Calculated properties

PBE+D3 gives farringtonite Mg3(PO4)2 (space group P21/c) a lattice constant a of 5.105 Å, a unit-cell parameter b of 8.243 Å, a unit-cell parameter c of 8.871 Å and a crystallographic angle β of 121.23 °. Measurements on it find a = 5.077, b = 8.231, c = 8.833 Å (monoclinic alpha phase, powder XRD, on the paper's own axes).
vdW-DF-cx predicts that B2 nitinol has an atomic volume of 13.2 Å³/atom. Experiment gives TiNi (P21/m) a volume of 13.73 Å³/atom (diffraction).